Formula, Space group, System, observed, Method, Result
Ge1 Mn2 V1, "Fm-3m, no. 225", -, -, r²SCAN, formation energy -0.25 eV per atom
Al2 In1 N3(100) surface, "Cmc21, no. 36", -, -, r²SCAN+rVV10, semilocal electron affinity 3.14 eV; semilocal ionisation energy 5.89 eV
K2ZnSnSe4, I-42m, (100) surface, -, r²SCAN, surface energy 0.24 J/m²
Ba13 Nb14 O42(001) surface, "P-1, no. 2", -, -, r²SCAN, surface energy 1.32 J/m²
Al2 Fe3 Si3, "P-1, no. 2", Pt interstitial, -, "the study of a defect (r²SCAN, against HSE06's band edges)", "defect's formation energy in mid-gap, under the growth that favours it 4.12 eV; interstitial's formation energy in mid-gap, from its element 1.75 eV"
As4 Cd1 In4 Se1, "Pmn21, no. 31", -, -, r²SCAN, volume 28.5 Å³ per atom
Al1 Mg1 O4 Sc1, "P21/m, no. 11", -, "Al1 Mg1 O4 Sc1 (rhombohedral YbFe2O4-type layered, R-3m): bulk modulus 143 GPa (300 K, high-pressure synchrotron powder XRD)", r²SCAN, bulk modulus 163 GPa
H1 K1 N1 O2 P1, "R-3, no. 148", -, -, r²SCAN, magnetic moment 0.00 μB per atom